C14H20Cl4N2O4U (P-1): calculated and measured properties

Volume: calculated: r²SCAN+rVV10 10.86 Å³/atom | experiment: 11.34 Å³/atom (100 K, diffraction)